| Compound | Space group | Method | Result | measured |
|---|---|---|---|---|
| chalcopyrite cadmium tin phosphide | - | optB86b-vdW | lattice constant a 5.935 Å; lattice constant c 11.634 Å | a = 5.901, c = 11.514 Å (chalcopyrite, 298 K) |
| rock-salt LaS | Fm-3m | LDA | lattice constant a 5.768 Å | a = 5.854 Å |
| Heusler GaNbNi₂ | - | r2SCAN+D3 | lattice constant a 5.904 Å | a = 5.958 Å (Cu2MnAl type) |
| cubic perovskite cesium tin trichloride | - | LAK | lattice constant a 5.618 Å | a = 5.589 Å (powder XRD) |
| C14 Mn₂Sc | - | LDA | lattice constant a 4.774 Å; lattice constant c 7.853 Å | a = 5.033, c = 8.278 Å (MgZn2 type (C14)) |
| Re₂C | P6₃/mmc | r²SCAN | lattice constant a 2.846 Å; lattice constant c 9.848 Å | a = 2.842, c = 9.858 Å (powder XRD) |
| C15 Fe₂Zr | - | vdW-DF-cx | lattice constant a 6.940 Å | a = 7.074 Å (C15 Laves, polycrystal, X-ray diffraction) |
| YbAl2 | Fd-3m | BEEF-vdW | lattice constant a 7.883 Å | a = 7.877 Å (Cu2Mg type) |
| K3B6O10Br | R3m | LDA | lattice constant a 9.977 Å; lattice constant c 8.683 Å | a = 10.115, c = 8.859 Å (single crystal) |
| beta-K3AlF6 | I4/m | HSEsol | lattice constant a 13.212 Å; lattice constant c 8.529 Å | - |
| Er₂Ba₃P₄S₁₆ | Pbcn | revPBE+D3 | lattice constant a 18.818 Å; lattice constant b 10.115 Å; lattice constant c 12.431 Å | a = 19.078, b = 10.241, c = 12.568 Å (293 K, diffraction, on the paper's own axes) |
| AlB2-type terbium diboride | - | HSE06 | lattice constant a 3.297 Å; lattice constant c 3.885 Å | a = 3.28, c = 3.86 Å (hexagonal) |